crystal; symmetry; system; functional; theoretical band gap [eV]; experimental value
GaAl2Sb3; Imm2; -; M11; 5.0; -
Na2MnSnS4; I-4; +3% (001) biaxial strain, out-of-plane dimension fixed; PBE0; 3.7; unstrained NaSn0.5Mn0.5S2 (alloy, trigonal, R-3m): band gap = 0.7 eV
AuPS2; Pm; -; HSE06+D3; 1.5; -
Mg2Zn2Se3Te; Cm; -; B1WC; 1.3; -
BaAgZn2Ga; Imm2; under an applied pressure of 3 GPa; HSEsol+SOC; 0.0; -
HfZr2Se3S3; P1; -; HSE06+D3(BJ); 1.0; -
ScInGa2N4; Cm; -; HSE06; 2.5; -
ZrS2; Fd-3m; -; r2SCAN; 0.8; ZrS2 (1T octahedral layered, P-3m1): band gap = 1.68 eV